[SevenNet-0 (machine-learned potential)] Ti4Cd3 (space group P6/mmm) (remark: without LO-TO splitting): highest zone-center phonon = 313 cm-1
[PBEsol] Ca1 Sr2 Zn1 (space group P4mm, #99) (remark: without LO-TO splitting): highest zone-center phonon = 156 cm-1
[PBEsol] ordered CdSe0.625Te0.375 (space group P3m1, #156) (remark: without LO-TO splitting): highest zone-center phonon = 190 cm-1
[r2SCAN] Ca1 La1 Pd1 Zn2 (space group Imm2, #44), (100)-plane biaxial strain: +1.2% (remark: without LO-TO splitting): highest zone-center phonon = 216 cm-1
[PET-OMat-S (machine-learned potential)] Al5N2P3 (space group R3m) (remark: without LO-TO splitting): highest zone-center phonon = 689 cm-1
[HSE06] Hf2 Ni1 Sn3 (space group R-3m, #166) (remark: without LO-TO splitting): highest zone-center phonon = 257 cm-1
[AM05] alpha-SnS (space group Pnma) (remark: without LO-TO splitting): highest zone-center phonon = 278 cm-1
[PET-OMat-S (machine-learned potential)] O4 Rb3 V1 (space group P-43m, #215) (remark: without LO-TO splitting): highest zone-center phonon = 774 cm-1
[PET-OMAD-S (machine-learned potential)] Ca1 Cu4 Pd1 (space group F-43m, #216) (remark: without LO-TO splitting): highest zone-center phonon = 294 cm-1
[PET-OMat-S (machine-learned potential)] Cu2 Ge4 Hf1 Ti1 (space group P4mm, #99) (remark: without LO-TO splitting): highest zone-center phonon = 239 cm-1
[MACE-MPA-0 (machine-learned potential)] Ni1 Ru2 W1 (space group P4/mmm, #123), uniaxial [001] strain of -1% (remark: without LO-TO splitting): highest zone-center phonon = 208 cm-1
[PET-MAD-S 1.6 (machine-learned potential)] Li1 Rh1 Sn1 Zr1 (space group F-43m, #216) (remark: without LO-TO splitting): highest zone-center phonon = 354 cm-1
[MACE-MPA-0 (machine-learned potential)] Al4 As2 Ga1 Sb3 (space group R3m, #160) (remark: without LO-TO splitting): highest zone-center phonon = 329 cm-1
[HSE06] Al1 Au1 Ir1 Zr1 (space group F-43m, #216) (remark: without LO-TO splitting): highest zone-center phonon = 236 cm-1
[r2SCAN] scheelite SrWO4, uniaxial [110] strain of -0.8% (remark: without LO-TO splitting): highest zone-center phonon = 934 cm-1 [observed: unstrained SrWO4 (I41/a): highest zone-centre phonon = 921 cm⁻¹ (room-temperature Raman scattering)]
[HSE06] C1 Ca2 (space group Fm-3m, #225) (remark: without LO-TO splitting): highest zone-center phonon = 270 cm-1
[HSE06] CaF2-type CoSi2, applied [110]–[001] shear of +6.75% (remark: without LO-TO splitting): highest zone-center phonon = 366 cm-1
[PBEsol] Al3 Nb2 Ru1 (space group R-3m, #166) (remark: without LO-TO splitting): highest zone-center phonon = 525 cm-1
[HSE06] Rh1 Ru2 (space group P-6m2, #187) (remark: without LO-TO splitting): highest zone-center phonon = 269 cm-1
[SOGGA11] Ba2 Mg1 S3 (space group Immm, #71) (remark: without LO-TO splitting): highest zone-center phonon = 244 cm-1
[r2SCAN] TiPd2 (space group I4/mmm), -2% uniaxial strain along [001] (remark: without LO-TO splitting): highest zone-center phonon = 217 cm-1
[rVV10] Hf1 S3 (space group P21/m, #11) (remark: without LO-TO splitting): highest zone-center phonon = 491 cm-1 [observed: highest zone-centre phonon = 525 cm⁻¹ (Bu diatomic S-S stretch, infrared transmission)]
[SevenNet-0+D3(BJ) (machine-learned potential)] Au1 Br1 Rb2 (space group R-3m, #166) (remark: doubtful: it relaxed to a cell whose proportions differ from the given one's by over 8%; without LO-TO splitting): highest zone-center phonon = 95 cm-1
[PBEsol] Rb2Li2TeSe (space group Imma), +1% uniaxial strain along [001] (remark: without LO-TO splitting): highest zone-center phonon = 341 cm-1
[r2SCAN] B1 Ni3 (space group R-3c, #167), lattice fixed to that of Ni3C (remark: without LO-TO splitting): highest zone-center phonon = 703 cm-1
[PBEsol] Bi1 Br6 Cs1 Na2 (space group R3, #146), (0001)-plane biaxial strain: -2.4% (remark: without LO-TO splitting): highest zone-center phonon = 176 cm-1
[PBEsol] As2 Cu1 Mn2 O8 (space group P-1, #2), lattice fixed to that of CuZn2As2O8 (remark: without LO-TO splitting): highest zone-center phonon = 816 cm-1
[HSE06] N1 Ni1 (space group F-43m, #216) (remark: without LO-TO splitting): highest zone-center phonon = 560 cm-1
[SevenNet-0 (machine-learned potential)] O3 Si1 Tl1 (space group P-31m, #162) (remark: without LO-TO splitting): highest zone-center phonon = 722 cm-1
[GFN1-xTB (tight binding)] B2 N1 P1 (space group I-42d, #122) (remark: without LO-TO splitting): highest zone-center phonon = 897 cm-1
[PBEsol] Ge1 Hf2 O8 Ti1 (space group Cmm2, #35) (remark: without LO-TO splitting): highest zone-center phonon = 798 cm-1
[PET-OMAD-S (machine-learned potential)] Cs1 N4 Rb1 V2 (space group F-43m, #216), uniaxial [110] strain of -1% (remark: without LO-TO splitting): highest zone-center phonon = 1063 cm-1